Simulation summary

Q: What does r²SCAN give for Sn<sub>3</sub>GaN (Cmcm) (remark: without LO-TO splitting)?
A: The highest phonon wavenumber at q = 0 (without LO–TO splitting) is 188 cm-1.

Q: What does rigid-ion Morse (force field) give for BaCaSc4O8 (F-43m) (remark: without LO-TO splitting)?
A: The highest phonon wavenumber at q = 0 (without LO–TO splitting) is 825 cm-1.

Task: estimate the PET-OMat-S (machine-learned potential) result for Na<sub>2</sub>Zn<sub>2</sub>GeSn (P-6m2) (remark: without LO-TO splitting).
Answer: highest phonon wavenumber at q = 0 (without LO–TO splitting) 202 cm-1

Q: What does r²SCAN give for LaCoIr (Imma) (remark: without LO-TO splitting)?
A: The highest phonon wavenumber at q = 0 (without LO–TO splitting) is 203 cm-1.

Task: estimate the PET-OMat-S (machine-learned potential) result for ordered Nb<sub>0.8</sub>Ta<sub>0.2</sub>W (P4/mmm) (remark: without LO-TO splitting).
Answer: highest phonon wavenumber at q = 0 (without LO–TO splitting) 245 cm-1

Task: estimate the SevenNet-l3i5 (machine-learned potential) result for Ca<sub>2</sub>SnSe<sub>4</sub> (Cmmm) (remark: without LO-TO splitting).
Answer: highest phonon wavenumber at q = 0 (without LO–TO splitting) 207 cm-1

Q: What does MACE-MPA-0 (machine-learned potential) give for In4Al2NSb5 (Pm) (remark: without LO-TO splitting)?
A: The highest phonon wavenumber at q = 0 (without LO–TO splitting) is 430 cm-1.

Q: What does PET-OMat-S (machine-learned potential) give for Zr3Rh4Ni (P4/mmm) (remark: without LO-TO splitting)?
A: The highest phonon wavenumber at q = 0 (without LO–TO splitting) is 234 cm-1.

Task: estimate the MACE-MPA-0 (machine-learned potential) result for Co<sub>3</sub>Ni<sub>2</sub>Si<sub>5</sub> (C2/m) (remark: without LO-TO splitting).
Answer: highest phonon wavenumber at q = 0 (without LO–TO splitting) 348 cm-1

Q: What does HSE06 give for TaPt<sub>6</sub>Pb (P4/mmm) (remark: without LO-TO splitting)?
A: The highest phonon wavenumber at q = 0 (without LO–TO splitting) is 178 cm-1.

Q: What does PET-OMAD-S (machine-learned potential) give for Ag<sub>4</sub>SO<sub>5</sub> (I4/m) (remark: without LO-TO splitting)?
A: The highest phonon wavenumber at q = 0 (without LO–TO splitting) is 690 cm-1.

Task: estimate the PBEsol result for Ag<sub>2</sub>CuRu<sub>2</sub> (I4/mmm) (remark: without LO-TO splitting).
Answer: highest phonon wavenumber at q = 0 (without LO–TO splitting) 276 cm-1

Task: estimate the r²SCAN result for KAcFeH<sub>6</sub> (P3m1) (remark: without LO-TO splitting).
Answer: highest phonon wavenumber at q = 0 (without LO–TO splitting) 1624 cm-1

Task: estimate the SevenNet-l3i5 (machine-learned potential) result for ScInPbI<sub>6</sub> (P312) (remark: without LO-TO splitting).
Answer: highest phonon wavenumber at q = 0 (without LO–TO splitting) 178 cm-1

Q: What does EAM (force field) give for TiW<sub>4</sub> (I4/m) (remark: without LO-TO splitting)?
A: The highest phonon wavenumber at q = 0 (without LO–TO splitting) is 290 cm-1.

Q: What does PBEsol give for Li<sub>3</sub>AsS<sub>3</sub>Te (R3m) (remark: without LO-TO splitting)?
A: The highest phonon wavenumber at q = 0 (without LO–TO splitting) is 440 cm-1.

Q: What does SevenNet-l3i5+D3(BJ) (machine-learned potential) give for AuAlTiSe<sub>4</sub> (I-4) (remark: without LO-TO splitting)?
A: The highest phonon wavenumber at q = 0 (without LO–TO splitting) is 343 cm-1.

Task: estimate the vdW-DF2 result for SrScPt<sub>2</sub>Ga<sub>2</sub> (P-3m1) (remark: without LO-TO splitting).
Answer: highest phonon wavenumber at q = 0 (without LO–TO splitting) 191 cm-1

Task: estimate the PET-OMat-S (machine-learned potential) result for HgPbSeTe (R3m) (remark: without LO-TO splitting).
Answer: highest phonon wavenumber at q = 0 (without LO–TO splitting) 132 cm-1

Task: estimate the SevenNet-0 (machine-learned potential) result for NbRu2Ni3Al4 (P4mm) (remark: without LO-TO splitting).
Answer: highest phonon wavenumber at q = 0 (without LO–TO splitting) 360 cm-1

Q: What does PBEsol give for CaAgZnSi2 (I-4m2) (remark: without LO-TO splitting)?
A: The highest phonon wavenumber at q = 0 (without LO–TO splitting) is 456 cm-1.

Task: estimate the MACE-MPA-0 (machine-learned potential) result for Nb<sub>3</sub>Mo<sub>2</sub>WC<sub>2</sub>N<sub>4</sub> (Cm) (remark: without LO-TO splitting).
Answer: highest phonon wavenumber at q = 0 (without LO–TO splitting) 609 cm-1

Task: estimate the PET-OMAD-S (machine-learned potential) result for ZnInSbTe (R3m) (remark: without LO-TO splitting).
Answer: highest phonon wavenumber at q = 0 (without LO–TO splitting) 188 cm-1

Q: What does PET-OMat-S+D3(BJ) (machine-learned potential) give for C<sub>6</sub>H<sub>4</sub>ClNO<sub>2</sub> (P1) (at 6 GPa) (remark: without LO-TO splitting)?
A: The highest phonon wavenumber at q = 0 (without LO–TO splitting) is 3195 cm-1.

Experiment gives CBrN (Pmmn) at ambient pressure a highest zone-centre phonon of 2190 cm⁻¹ (polycrystal, 78 K, Raman).
Task: estimate the HSE06+D3 result for CBrN (P4/nmm) (at 1 GPa) (remark: without LO-TO splitting).
Answer: highest phonon wavenumber at q = 0 (without LO–TO splitting) 2333 cm-1

Task: estimate the PBEsol result for Ge2N2O (Cmc21) (-1% uniaxial strain along [010]) (remark: without LO-TO splitting).
Answer: highest phonon wavenumber at q = 0 (without LO–TO splitting) 881 cm-1

Q: What does EAM (force field) give for PdCoAu6 (I4/mmm) (remark: without LO-TO splitting)?
A: The highest phonon wavenumber at q = 0 (without LO–TO splitting) is 173 cm-1.

Q: What does PET-OMAD-S (machine-learned potential) give for TlCdSbBr<sub>6</sub> (P312) (remark: without LO-TO splitting)?
A: The highest phonon wavenumber at q = 0 (without LO–TO splitting) is 164 cm-1.

Q: What does PET-OMat-S (machine-learned potential) give for CaLaPd<sub>2</sub>As<sub>2</sub> (P-3m1) (remark: without LO-TO splitting)?
A: The highest phonon wavenumber at q = 0 (without LO–TO splitting) is 209 cm-1.

Task: estimate the MACE-MPA-0 (machine-learned potential) result for PbSrAsSbO<sub>6</sub> (F-43m) (remark: without LO-TO splitting).
Answer: highest phonon wavenumber at q = 0 (without LO–TO splitting) 457 cm-1

Q: What does PET-OMat-S (machine-learned potential) give for UNiBi<sub>2</sub> (P4/nmm) (remark: not the ground state; without LO-TO splitting)?
A: The highest phonon wavenumber at q = 0 (without LO–TO splitting) is 148 cm-1.

Q: What does PBEsol give for In<sub>2</sub>AlAs<sub>3</sub> (Cmcm) (remark: without LO-TO splitting)?
A: The highest phonon wavenumber at q = 0 (without LO–TO splitting) is 268 cm-1.